DFT results

| Formula | Symmetry | System | Theory | Remark | Result | expt. |
|---|---|---|---|---|---|---|
| BaAs3 | C2/m, #12 | - | the study of doping limits (r2SCAN, against HSE06's band edges) | - | n-type dopability limit below the conduction-band minimum (CBM) -0.31 eV; E_F − E_V at the p-type doping limit -0.36 eV | - |
| (0001)-oriented BiPd2Te3 surface | P-3m1, #164 | - | r2SCAN meta-GGA | - | work function φ 4.47 eV | - |
| chalcopyrite LiInSe2 | I-42d | (110) surface | r2SCAN meta-GGA | - | surface formation energy 0.46 J m-2 | - |
| Ru2B3 | P63/mmc, #194 | temperature: 1600 | PET-MAD | - | max(α_a, α_b, α_c) − min(α_a, α_b, α_c) for 300–1600 K (MD, universal ML potential) 4.7 ppm/K | - |
| CaSc4Au5 | P4/mmm, #123 | - | r2SCAN meta-GGA | - | B_0 99 GPa | - |
| CaGaH5 | P21, #4 | - | r2SCAN meta-GGA | - | volumetric mass density 2.06 g/cc; E_hull (compound itself excluded from the hull) 52 meV atom⁻¹; cohesive energy E_c 2.62 eV atom⁻¹ | - |
| ZrSi | Fm-3m, #225 | NM calculation | r2SCAN meta-GGA | - | volumetric mass density 5.03 g/cc; cohesive energy E_c 5.93 eV atom⁻¹; density of states at the Fermi level 0.197 per eV per atom | ZrSi (FeB type, Pnma): density 5.65 g/cm³ (x-ray) |
| Bi25O38 | P1, #1 | - | r2SCAN+rVV10 | - | volumetric mass density 9.09 g/cc; E_hull (compound itself excluded from the hull) 36 meV atom⁻¹; cohesive energy E_c 4.03 eV atom⁻¹ | - |
| Ba4Ge2Te5Se3 | P1 | neutral Te vacancy, Te-rich | r2SCAN+rVV10 | - | E_form 1.01 eV | - |
| ScGa2 | Imma, #74 | - | r2SCAN meta-GGA | - | volume per atom 17.7 Å3/atom | volume 18.06 Å³/atom (diffraction) |
| Li3BiBr6 | C2 | - | HSE06 hybrid DFT | - | calculated direct gap E_g^dir 4.18 eV; calculated energy gap including spin-orbit interaction 3.11 eV | - |
| LiAgF2 | R-3m, #166 | - | r2SCAN meta-GGA | - | degree of elongation of the equilibrium particle shape 2.56; degree of flatness of the equilibrium particle shape 1; area fraction of the dominant facet family in the Wulff shape 94.5 %; weighted surface energy of the Wulff shape 0.32 J m-2 | - |
| InAsO3 | Pnma, #62 | - | r2SCAN meta-GGA | - | calculated direct gap E_g^dir 2.73 eV | - |
| Ga7AlO12 | P-1, #2 | S_i | the study of a defect (r2SCAN, against HSE06's band edges) | - | defect formation energy at mid-gap under the most favorable growth conditions 4.43 eV; midgap interstitial formation energy E_form relative to the elemental phase 4.43 eV | - |
| IrSi64 | R-3m, #166 | B_i | r2SCAN meta-GGA | with one Si atom pushed out of its site, with the framework broken | binding energy (BE) of one additional B atom -1.68 eV | - |
| RbH2I3O9 | P1, #1 | - | r2SCAN meta-GGA | - | r2SCAN electronic dielectric constant 3.66 | - |
| Ag2CdSnSe4 | Pm | - | r2SCAN+rVV10 | - | magnetic moment per atom 0.00 μB/atom | - |
| Cs8Mg4(TeO4)(SeO4)7·24H2O | P1 | - | r2SCAN meta-GGA | - | magnetic moment per atom 0.00 μB/atom | - |
| (20-23)-oriented ScTi surface | P-6m2, #187 | - | r2SCAN+rVV10 | - | surface formation energy 1.63 J m-2 | - |
| Mo31O45(SO3) | R3 | - | r2SCAN+U | - | largest local moment 1.74 μB; μ_0M_s 0.02 T; magnetic energy difference ΔE = E_other − E_FM (lowest-energy other order) -201 meV per magnetic atom | - |
| La2W19O57 | P-1, #2 | - | r2SCAN meta-GGA | - | B_0 235 GPa | - |
| (132)-oriented CdBe4Te5 surface | I-4, #82 | - | r2SCAN meta-GGA | - | surface formation energy 0.38 J m-2 | - |
| (113)-oriented CaPd6Bi surface | P4/mmm, #123 | - | r2SCAN meta-GGA | - | work function φ 4.12 eV | - |
| ZrSi53 | F-43m, #216 | - | HSE06 hybrid DFT | - | calculated band-gap energy 1.20 eV | - |
| Y5W2O12 | C2/m | - | r2SCAN meta-GGA | - | calculated band-gap energy 0.67 eV | - |
| Mn2Se3 | R-3 | - | r2SCAN meta-GGA | - | formation energy per atom -0.76 eV atom⁻¹ | - |
| SrAl2S4 | Cccm | - | r2SCAN meta-GGA | - | G 25 GPa; E 63 GPa | - |
| Na3Co2SbO6 | C2/m | - | r2SCAN+U | - | G 66 GPa; E 166 GPa | - |
| LiCuAl2Te4 | I-4, #82 | - | r2SCAN meta-GGA | - | volumetric mass density 4.62 g/cc; E_hull (compound itself excluded from the hull) 10 meV atom⁻¹; cohesive energy E_c 3.35 eV atom⁻¹ | - |
| (010)-oriented CdGaSbTe surface | Pmn21, #31 | against: TiO2 | HSE06, as a correction to r2SCAN+rVV10 | - | ionisation potential at the HSE06 level 4.90 eV; HSE06 electron affinity 3.66 eV | - |
| Pr3Sn | Pm-3m | - | r2SCAN meta-GGA | - | volume per atom 31.0 Å3/atom | volume 31.06 Å³/atom (diffraction) |
| (100)-oriented La2MgCo2 surface | P4/mbm, #127 | - | r2SCAN meta-GGA | - | surface formation energy 0.93 J m-2 | - |